Computed values

compound & symmetry & case & theory & E$_{vac}$ − E$_{CBM}$ [eV] & measured \\
\hline
Sn$_2$S$_3$Se & - & neutral selenium antisite on the sulfur site (Se$_\text{S}$) (site 1 of 3) in a sheet, 36-atom simulation cell & r²SCAN+D3(BJ)-ATM & 5.22 & - \\
strontium fluoride(001) surface & No. 62 & 11.1 Å thick & DFT (PBEsol) & 1.04 & - \\
BiSbSe3 & Cc & (010) surface, 14.9 Å film & rSCAN & 4.16 & - \\
Cd$_5$S$_4$Se(100) surface & No. 44 & 8.3 Å thick & DFT (PBEsol) & 4.34 & - \\
RbK5Cl6 & C2/m & (010) surface, 6.7 Å film & DFT (PBEsol) & 1.54 & - \\
TaNO & C2/m & (001) surface, 12.8 Å film & DFT (PBE) & 4.37 & - \\
ScSbTe$_3$ & No. 10 & free-standing 2D crystal, 1-layer slab & PBE+D3(BJ) & 4.76 & - \\
LuF3 & P-3m1 & (11-20) surface, 7.7 Å film & DFT (PBEsol) & 2.11 & - \\
MgTiO3 & C2/m & (001) surface, 5.9 Å film & DFT (LDA) & 3.63 & - \\
β-gallium oxide(100) surface & - & 18.2 Å thick & HSE06@PBE & 4.74 & electron affinity = 4 eV (single crystal, (100) face, photoemission spectroscopy) \\
antimony selenide & No. 62 & free-standing 2D crystal, 2-layer slab & r²SCAN+D3(BJ)-ATM & 4.17 & Sb2Se3 (Pnma): electron affinity = 4.15 eV \\
thortveitite-type Cd2As2O7 & C2/m & (110) surface, 16.4 Å film & DFT (LDA) & 5.83 & - \\
6H-cadmium iodide & No. 164 & free-standing 2D crystal, 4-layer slab & r²SCAN+D3(BJ) & 3.94 & - \\
hexagonal cadmium sulfide(10-10) surface & - & 10.7 Å thick & r²SCAN+rVV10 & 4.36 & CdS (P63mc): electron affinity = 4.5 eV (approximate value) \\
alpha-quartz silica(0001) surface & No. 152 & 9.1 Å thick & DFT (PBE) & 4.62 & SiO2 (amorphous): electron affinity = 0.9 eV (300 K, approximate) \\
t-hafnium oxide(100) surface & - & 3.6 Å thick & DFT (PBE) & 2.04 & HfO2 (phase not stated): electron affinity = 2.5 eV \\
3R-molybdenum diselenide & - & free-standing 2D crystal, 1-layer slab & r²SCAN+rVV10 & 3.87 & - \\
GaAlP2 & R3m & (11-20) surface, 5.8 Å film & HSE06@PBE & 4.89 & - \\
BiSb$_3$TeSe$_5$ & - & free-standing 2D crystal & PBEsol+D3(BJ) & 5.13 & - \\
AgRhO$_2$(10-10) surface & No. 194 & 7.9 Å thick & DFT (PBEsol) & 4.60 & - \\
orthorhombic lead(II) oxide & - & free-standing 2D crystal, 1-layer slab & DFT (r2SCAN) & 1.83 & - \\
PbSnSeTe & R3m & (11-20) surface, 8.8 Å film & TPSS & 3.58 & - \\
CdZn$_4$S$_5$(100) surface & No. 119 & 5.9 Å thick & DFT (LDA) & 3.94 & - \\
NbNO & I41md & (110) surface, 5.6 Å film & LAK & 4.35 & - \\